hybrid DFT (HSE06) predicts that La4Se3O4 [Amm2, No. 38] (-0.8% biaxial strain in the (010) plane) has a computed VBM–CBM gap of 1.98 eV. Measurements on unstrained La4Se3O4 (Amm2) find a band gap of 1.9 eV (powder, diffuse reflectance).
AM05 predicts that Ta2NbRu6Pt3 [C2/m] has a computed VBM–CBM gap of 0.00 eV.